LaYO3 in #11, (010) slab, 3.8 Å thick; PBE0@PBE; CBM depth below vacuum 0.90 eV
CsKS in F-43m, (110) surface, 5.5 Å film; PBE+D3(BJ); CBM depth below vacuum 1.30 eV
rhombohedral GeSe in R3m, sheet, 2 layers; rev-vdW-DF2 (remark: doubtful); CBM depth below vacuum 3.67 eV [lab value: GeSe (Pnma): electron affinity = 4.27 eV (ionisation energy less the band gap)]
InTe in #160, sheet, number of layers: 2; DFT (r2SCAN); CBM depth below vacuum 3.95 eV
PAsO4 in #62, sheet, number of layers: 2; optB88-vdW; CBM depth below vacuum 4.49 eV
Ga2AsP in #8, (010) slab, 17.6 Å thick; DFT (LDA); CBM depth below vacuum 4.13 eV
CdPbO2 in #11, (010) slab, 4.0 Å thick; HSE06@PBE; CBM depth below vacuum 2.54 eV
SnSSe in #12, sheet, number of layers: 2; PBE+D3(BJ); CBM depth below vacuum 5.23 eV